Computed values

Heusler InNi₂Zr was studied in AM05, where its lowest optical phonon at the zone centre (negative if imaginary) equals 109.3 cm⁻¹.
GaNi₂Cu₂Zr [Imm2] (+1% biaxial strain in the (001) plane) was studied in hybrid DFT (HSE06) (remark: without LO-TO splitting), where its highest zone-center phonon equals 353 cm-1.
Within DFT (r2SCAN), Sn₂Ge₄SeTe₅ [P3m1] (remark: without LO-TO splitting) is found to have a highest zone-center phonon of 179 cm-1.
CdCu₂SiS₂Se₂ [Fmm2] (at 2 GPa) was studied in hybrid DFT (HSE06), where its theoretical band gap equals 1.98 eV.
Within DFT (r2SCAN), Ni₃Fe₆SiGe₂ [Imm2] is found to have a volume of 11.6 Å³/atom.
Within DFT (PBEsol), RhHf₃ [Fm3̄m] is found to have a formation energy of -0.21 eV/atom.
Within PET-OMat-S (machine-learned potential), MoCs₂F₅ [P4/mmm] (-0.75% biaxial strain in the (001) plane) (remark: not the ground state) is found to have an energy relative to the unstrained cell of 0.291 meV/atom and a mean in-plane stress, positive in tension of -0.256 GPa.
SnCu₃ [I4/mmm] was studied in r2SCAN+rVV10, where its volume equals 13.8 Å³/atom. When SnCu3 (Cmcm) is measured, the volume is 14.29 Å³/atom (293 K, diffraction).